Computed values

Q: What does r²SCAN give for rhombohedral Al₉Ga₆Ho₂Mg₃ [R3̄m]?
A: The hyperbolic bandwidth is 0.00 eV, the chroma is 1, the CIE L* is 91, the red–green coordinate a* is 0.00, the b* component in CIE L*a*b* color space is 0.0 and the lowest plasma energy E_p over electric-field directions is 5.16 eV.

Experiment gives Al2O3 (phase not stated) a mean surface energy of 0.905 J/m² (polycrystal).
Task: estimate the r²SCAN result for the (023) CaIrO3-type aluminium oxide surface [Cmcm] (remark: perhaps lowered by a distortion).
Answer: specific surface energy 0.8 J/m^2

Task: estimate the r2SCAN+rVV10 result for tetragonal CdAs₂ (cadmium diarsenide) [P4₁2₁2].
Answer: magnetic moment per atom 0.0 μ_B/atom

Q: What does r2SCAN+rVV10 give for monoclinic Ag₂F₇NO [C2]?
A: The formation energy from the elements is -1.0 eV per atom.

Task: estimate the r²SCAN result for orthorhombic Nb₂O₄Sr [Pbcm].
Answer: κ_ph,a (300 K, r2SCAN BTE) 28.88 W/m·K, κ_L along b at 300 K (r2SCAN, phonon BTE) 8.75 W/m·K, c-axis lattice thermal conductivity at 300 K from the Boltzmann transport equation with r2SCAN 25.36 W/m·K, r2SCAN BTE mean free path Λ_50 at 50% thermal conductivity accumulation at 300 K 35.0 nm, isotopically pure average lattice thermal conductivity at 300 K (r2SCAN, BTE) 21.36 W/m·K and proportion of heat-carrying phonon scattering due to four-phonon interactions in an r2SCAN BTE calculation at 300 K 2.7 %

Task: estimate the HSE result for orthorhombic GeIn₃MgP₅ [C222₁].
Answer: calculated E_gap 1.8 eV

Task: estimate the Boltzmann equation in the hybrid HSE06 result for MgMn2Se2S [P3m1] (temperature: 300).
Answer: average phonon broadening relative to mode frequency at 300 K from the BTE with the HSE06 hybrid functional 1.27 % and relative coherence contribution to the lattice thermal conductivity at 300 K (BTE, HSE06) 1.98 %

Q: What does r²SCAN give for rhombohedral Nb₃Sn₂Ta₃ [R32]?
A: The bulk modulus B_0 is 181 GPa.

Task: estimate the r²SCAN result for rhombohedral B₂CNb₂ [R3̄m].
Answer: modulus of rigidity 200 GPa and Young's modulus 492 GPa

Q: What does r2SCAN+U, with independent particles give for trigonal Fe₂NaO₄Pt [P3̄m1]?
A: The film extinction coefficient at 365 nm is 1.33 and the refractive index n of the film at 365 nm is 2.40.

Task: estimate the r²SCAN result for CsVWO6 [Cc] (no spin).
Answer: ρ 5.83 g/cm³ and E_coh 5.83 eV per atom

In experiments on YVO4 (I41/amd), the thermal conductivity is 8.9 W/(m K) (in the basal plane, 295 K, quasi-one-dimensional flash method).
Q: What does HSE give for wakefieldite (yttrium vanadate) (temperature: 300)?
A: The highest principal lattice thermal conductivity at 300 K from the Peierls–Boltzmann equation with the HSE06 hybrid functional is 11.39 W/m·K, the orientation-averaged phonon thermal conductivity at 300 K excluding phonon-isotope scattering (BTE with the HSE06 hybrid functional) is 8.95 W/m·K, the HSE06-BTE ratio of four-phonon to total scattering for heat-conducting modes at T = 300 K is 7.3 %, the phonon mean free path at 50% cumulative lattice thermal conductivity at 300 K (BTE, HSE06) is 21.3 nm, the 300 K lattice thermal conductivity (LTC) along a from the Peierls–Boltzmann equation using HSE06 is 7.72 W/m·K and the phononic thermal conductivity κ_ph parallel to the crystallographic b axis at 300 K from the BTE at the HSE06 level is 7.72 W/m·K.

Q: What does r²SCAN give for cubic zirconium trialuminide?
A: The magnetic moment per atom is 0.0 μ_B/atom.

Q: What does r2SCAN+rVV10 give for the (12̄0) triclinic Al₂AuCs₃Fe₂H₁₂ surface [P1̄] (non-spin-polarized)?
A: The specific surface energy is 0.3 J/m^2.

Task: estimate the r²SCAN result for the (010) monoclinic Ca₅P₈ surface [C2/m].
Answer: specific surface energy 0.7 J/m^2

Task: estimate the r²SCAN result for the (100) orthorhombic AlBi₂Ga₂InSb₂ surface [Fmm2].
Answer: specific surface energy 0.5 J/m^2